Computed values

Formula & Space group & System & Theory & Remark & Atomic volume [Å^3/atom] & measured \\
\hline
Ag2CO3 & P21/m & - & r²SCAN & - & 13 & volume 12.57 Å³/atom (diffraction) \\
Sr$_3$Ba$_3$As$_2$PBr$_3$ & Cm, #8 & - & GGA-PBEsol & - & 34 & - \\
Li$_2$KF$_3$ & I4/mmm, #139 & - & DFT-LDA & - & 11 & - \\
Ga2BAlN3As & Pm & - & GGA-PBEsol & - & 12 & - \\
ZnPtBa & P6$_3$/mmc, #194 & +1% uniaxial deformation along [11$\bar{2}$0] & HSE & - & 26 & - \\
Cu7Al & Fm-3m & - & HSE & - & 12 & - \\
Hf$_2$Na$_2$O$_5$ & C2/m, #12 & +1.5% uniaxial deformation along [100] & GGA-PBEsol & - & 17 & - \\
NiZrSb & P6$_3$mc, #186 & - & DFT-LDA & - & 17 & - \\
TaLaSr$_2$O$_6$ & R$\bar{3}$, #148 & - & r2SCAN-L & - & 15 & - \\
Ba2ZnSeO6 & Fm-3m & +1.2% biaxial strain in the (001) plane & vdW-DF3-opt1 & - & 13 & - \\
ordered FrRb$_{1.5}$K$_{0.5}$H$_3$ & No. 8 & - & GGA-PBEsol & - & 27 & - \\
ordered Ga$_{0.25}$In$_{0.75}$As & P$\bar{3}$m1, #164 & - & CHGNet 0.3.0 (machine-learned potential) & - & 23 & - \\
BaRh2Sn & R-3m & +0.75% uniaxial strain along [0001] & GGA-PBEsol & - & 25 & - \\
Al$_2$Ag$_2$La & I4/mmm, #139 & pressure: 6 GPa & DFT-LDA & - & 19 & - \\
CrAgTe4 & P2/m & - & r²SCAN & not the ground state & 29 & - \\
K$_2$CsI$_3$ & P$\bar{3}$m1, #164 & - & PET-OMAD-S+D3(BJ) (machine-learned potential) & - & 43 & - \\